hybrid DFT (HSE06) gives AsTeSe2 in P1 a calculated smallest valence-to-conduction band separation at the same k-point of 1.81 eV.
r²SCAN+rVV10 gives the (100) surface of CaSbO2Cl in P21/m a VBM depth below vacuum of 6.73 eV.
r²SCAN+rVV10 predicts that vanadium(V) oxide in Pnma has an electron density-of-states effective mass of 4.94 m_0, a density of states effective mass of holes m_dh of 9.41 m_0, a minimum energy separation to the next conduction band for states near the CBM of 0.00 eV, an effective electron mass m_n* in the direction of lowest mass of 1.87 m_0, a maximum directional electron effective mass of 32.82 m_0 and an abs(E_c↑ − E_c↓) of 0.00 eV.
Boltzmann equation in r²SCAN gives Cu2BeGeTe4 in I-4 a wave-like tunneling fraction of the lattice thermal conductivity at room temperature from the Boltzmann transport equation with r2SCAN of 0.49 %, a ratio of largest to smallest principal lattice thermal conductivity at room temperature from the phonon Boltzmann equation at the r²SCAN level of 1.10, a lattice contribution to the thermal conductivity along the least conducting axis at room temperature, calculated by solving the BTE with the r²SCAN functional of 10.91 W m⁻¹ K⁻¹, a ⟨Γ/ω⟩ (phonon BTE, r2SCAN, 300 K) of 0.99 % and an isotropic average of the lattice thermal conductivity at room temperature at the r2SCAN level of 11.7 W m⁻¹ K⁻¹.
r²SCAN+U gives PdV2O6 in P-1 a formation energy from the elements of -1.91 eV atom⁻¹.
r²SCAN+rVV10 gives SrTi(BO3)2 in R-3 a formation energy from the elements of -3.09 eV atom⁻¹.
DFT (r2SCAN) predicts that orthorhombic lanthanum titanium trioxide in Pnma has a visible light transmittance of a film 10 nm thick of 77 %, a localised surface plasmon Q factor (−ε_1/ε_2) for 633 nm light of 0.00, an optical reflectivity at a wavelength of 633 nm of 15 %, a variation of reflectance R with polarisation at 633 nm of 4 points and a red-green coordinate a* minus yellow-blue coordinate b* of -11.7.
DFT (r2SCAN) predicts that β-yttrium trifluoride has an ε_∞ (r2SCAN) of 2.52. When it is measured, the electronic permittivity is 2.397 (along b, 295 K, polarized infrared reflectance).
isotropic Eliashberg theory in r²SCAN predicts that HfIrSi in Pnma has a T_c (iso. Eliashberg, r2SCAN) of 6.7 K. As measured, it has a superconducting temperature of 3.5 K (C37 (Co2Si type)).
Meep, on r²SCAN with the gap of HSE06 predicts that BaMg5Bi4 in P-3m1 has an extinction ratio of the wire-grid polariser at a wavelength of 193 nm of 7.8 dB and a pass-axis transmittance of the wire grid at 193 nm of 26 %.
a model fitted to full electron-phonon transport (PBEsol, on bands fitted to HSE06's, with spin-orbit coupling) predicts that aluminum monotelluride in P6_3/mmc has a peak p-type power factor (PF) of 8 μW/(cm K²).
DFT (r2SCAN) gives the (111) surface of Mg6Au in Cmcm a workfunction of 3.75 eV.